Calculated properties

Compound; Symmetry; Case; Method; Remark; Average volume per atom [A^3/atom]; lab value
In2Al5P3As4; #160; at 4 gigapascals; PBEsol; -; 22; -
Nb4W2Mo3; P-3m1; -0.5% biaxial strain in the (0001) plane; r2SCAN; -; 17; -
In2B3N5; I-4m2; -; PET-OMat-S (machine-learned potential); -; 9; -
NiMo8; #139; -; r2SCAN; -; 15; -
HfIrCuIn; #216; -; PBEsol; -; 16; -
ZrSn3S5Te3; #156; at 1 gigapascals; rev-vdW-DF2; -; 25; -
NiAl2S4; #12; -; PET-OMat-S (machine-learned potential); not the ground state; 17; -
D019 V3Sn; -; under biaxial strain of -1% in the (0001) plane; PET-MAD-S 1.6 (machine-learned potential); -; 15; unstrained V3Sn (P63/mmc): volume 15.99 Å³/atom (diffraction)
CrSi; #19; -; MACE-MPA-0 (machine-learned potential); -; 13; CrSi (P213): volume 12.33 Å³/atom (diffraction)
Y2AgGe6; #38; -; PBEsol; -; 20; -
Zn2In2GaGe; #1; under biaxial strain of +0.8% in the (001) plane; PET-MAD-S 1.6 (machine-learned potential); doubtful; 20; -
PdAu2F5; C2/m; -; PBEsol; -; 16; -
La2Y3PdPt; #2; -; PET-OMat-S (machine-learned potential); -; 28; -
Al5N3P2; #139; -; SOGGA; -; 12; -
K2LiGaF6; #225; -; vdW-DF3-opt2; -; 13; -
ZrCoGa5; P4/mmm; -; r2SCAN; -; 16; -
LuHBrI; #164; P-3m1 site ordering, fraction of unlike pairs = 15%; rev-vdW-DF2; -; 23; -
Al2Ga2N2PAs; #8; -; MACE-MPA-0 (machine-learned potential); doubtful: it relaxed to a cell whose proportions differ from the given one's by over 8%; 16; -
Mo3InO9; #183; +1.2% [0001] uniaxial strain; r2SCAN; -; 14; -
C2I4O2Pt2; #15; at 4 gigapascals; HSE06+D3; -; 24; -
stannite Cu2HgSiTe4; -; at 2 gigapascals; r2SCAN; -; 27; -
PdNi4Cu4In3; #156; at 9 gigapascals; PET-OMat-S (machine-learned potential); -; 13; -
WV2MoSe8; Cm; -0.8% biaxial strain in the (100) plane; rev-vdW-DF2; -; 20; -
LaAu; Pnma; -; r2SCAN; -; 28; -